zinc-blende GaSb (F-43m) by revPBE+D3(BJ) => theoretical min. direct gap 0.227 eV [measured: band gap = 0.75 eV (zincblende, 300 K)]
CsLaCl₄ (#166) by rSCAN => cell volume per atom 33.7 A^3/atom
hexagonal BaVS₃ (#194) by r²SCAN => enthalpy of formation -1.66 eV/atom
3C-GeC, [111] axis strained uniaxially by +1.2% by GW (G0W0 from PBE) => theoretical band gap 2.27 eV
Zn₂GaAl₃O₈ (#8), [001] axis strained uniaxially by -2% by PBE => average electron effective mass 0.30 m₀
L12 Pt₃Fe by SCAN (remark: not the ground state) => magnetic moment per atom 1.16 Bohr magnetons per atom [measured: Fe0.25Pt0.75 (alloy, Fm-3m): saturation moment per atom = 0.94 μB (4.2 K, magnetization)]
MgCdHg₃S₅ (#44) by r²SCAN => lowest q = 0 optical phonon frequency ν_opt (minus sign if imaginary) 20.99 1/cm
SrSnO₂ (#11) by LDA => enthalpy of formation -2.30 eV/atom
Y₃Sc₄N₇ (#166), R3̄m-type order, 14% pairs of dissimilar atoms by r²SCAN => enthalpy of formation -2.04 eV/atom
ZrTiS2Se2 (Pm) by PBE+D3(BJ) => enthalpy of formation -1.38 eV/atom
Pb₄SnTe₅ (#12), +0.5% equibiaxial strain in (100) by MACE-MPA-0 (machine-learned potential) => cell volume per atom 35.1 A^3/atom
Ga₂SeTe₂, 2D sheet, lattice fixed to that of Sb₂SeTe₂ by PBEsol => average nearest-neighbour interatomic distance 2.771 Å, vertical height h between the lowest and highest atoms 5.960 Å, average nearest-neighbor distance at the 6-coordinate Ga site 2.831 Å
Co₂Ni₂Cu (#166), +1.5% equibiaxial strain in (0001) by PET-OMat-S (machine-learned potential) => cell volume per atom 11.2 A^3/atom
LaNi2Si2 (I4/mmm), at 3 GPa by PBE => density of states N(E) averaged over approximately EF ± 0.2 eV 0.761 states/eV per atom
Pd₃Si₂ (#187) by PBEsol => ρ 8.224 g cm⁻³, average nearest-neighbour interatomic distance 2.479 Å, length of lattice vector a 3.979 Å, lattice constant c 5.528 Å, average nearest-neighbor distance at the 11-coordinate Pd site 2.679 Å
InLa (#221), lattice fixed to that of ThLa by WC => density of states N(E) averaged over approximately EF ± 0.2 eV 0.714 states/eV per atom, average Fermi velocity 3.607 10⁵ m/s
orthorhombic NiGe (Pnma) by PBEsol => length of lattice vector a 5.319 Å, lattice parameter b 3.443 Å, lattice constant c 5.733 Å, ρ 8.308 g cm⁻³, average nearest-neighbour interatomic distance 2.324 Å, shortest Ge–neighbor distance in the first coordination shell 2.324 Å [measured: a = 5.381, b = 3.428, c = 5.811 Å (on the paper's own axes)]
ZrTiSiGe (#6) by PET-MAD-S 1.6 (machine-learned potential) => B0 126 GPa
BaCaF₄ (#166) by PBEsol => enthalpy of formation -3.87 eV/atom
SMoO₆ (#90) by PBEsol => average electron effective mass 0.93 m₀
CdZnGe2O6 (R3) by PBEsol => cell volume per atom 10.7 A^3/atom
KMgYN₂ (#115), pressurized to 2 GPa by PBEsol => lowest q = 0 optical phonon frequency ν_opt (minus sign if imaginary) 57.94 1/cm, direction-averaged optical dielectric constant 4.873, isotropically averaged refractive index n(λ → ∞) 2.207
WSe2, sheet, +2% biaxial strain in its plane by rSCAN => strain energy 11.40 meV/atom, mean in-plane stress (σxx + σyy)/2 (negative in compression) 2.893 N/m
GaAl2As3 (P3m1) by WC => theoretical min. direct gap 0.826 eV